According to r2SCAN+SOC, orthorhombic Mo9W2Nb (space group #71) has an atomic volume of 16 Å^3/atom.
According to optB88-vdW, orthorhombic PdPtTa2 (space group #65) (+1% biaxial strain in the (001) plane) has an atomic volume of 17 Å^3/atom.
At the LDA level, tetragonal TiSnGe2Te2 (space group #99) (-1.2% uniaxial strain along [001]) shows an atomic volume of 22 Å^3/atom.
At the HSE06 level, trigonal Ru2SrO6 (space group #162) shows an atomic volume of 14 Å^3/atom.
At the r²SCAN level, orthorhombic In2NaI3 (space group #71) (-4.5% biaxial strain in the (010) plane) shows an atomic volume of 37 Å^3/atom.
At the rigid-ion Morse (force field) level, rock-salt strontium oxide (space group #225) (-1.6% uniaxial strain along [111]) shows an atomic volume of 17 Å^3/atom. As measured, unstrained SrO (Fm-3m) has a volume of 14.99 Å³/atom (diffraction).
At the rMS-RPBEl level, In3PSb2 (space group P3m1) shows an atomic volume of 32 Å^3/atom.
According to r²SCAN, 3R-copper gallium oxide has an atomic volume of 11 Å^3/atom. Experimentally, it has a volume of 11.32 Å³/atom (diffraction).
At the PBEsol level, orthorhombic AlMn3V2 (space group #65) (-0.8% uniaxial strain along [100]) (remark: doubtful) shows an atomic volume of 12 Å^3/atom.
According to r²SCAN, MgIn3O (space group Pm-3m) has an atomic volume of 22 Å^3/atom.
According to PBEsol, tetragonal ordered Na1.5Li0.5Se (space group #115) has an atomic volume of 24 Å^3/atom.
At the r²SCAN level, BaZnAsH (space group P3m1) shows an atomic volume of 21 Å^3/atom.
At the HSE06 level, monoclinic BiCoMgK3O6 (space group #5) shows an atomic volume of 14 Å^3/atom.
At the vdW-DF-C09 level, cubic Sr4O3 (space group #215) shows an atomic volume of 25 Å^3/atom.
According to PBEsol, Al2In2PAs3 (space group C2/m) (+3.6% biaxial strain in the (001) plane) has an atomic volume of 21 Å^3/atom.
At the MACE-MPA-0 (machine-learned potential) level, triclinic InLiNa2Br2Cl4 (space group #1) shows an atomic volume of 28 Å^3/atom.
At the LDA level, HfSiC2 (space group R3m) shows an atomic volume of 13 Å^3/atom.
According to HSE06, trigonal Zn2Mg2S3Te (space group #156) has an atomic volume of 24 Å^3/atom.
At the HSE06+D3 level, monoclinic InScS3 (space group #11) shows an atomic volume of 25 Å^3/atom.
At the PBEsol level, monoclinic NbTaAsP3 (space group #8) shows an atomic volume of 16 Å^3/atom.
At the PET-OMAD-S (machine-learned potential) level, orthorhombic AlGa2N3 (space group #44) shows an atomic volume of 11 Å^3/atom.
At the AM05 level, LaNiGa (space group P-6m2) shows an atomic volume of 21 Å^3/atom. When LaNiGa (P21/c) is measured, the volume is 20.64 Å³/atom (diffraction).
At the r²SCAN level, tetragonal Sr2OPo (space group #129) shows an atomic volume of 28 Å^3/atom.
At the r²SCAN level, Au6Sn2Bi3Sb (space group Amm2) shows an atomic volume of 24 Å^3/atom.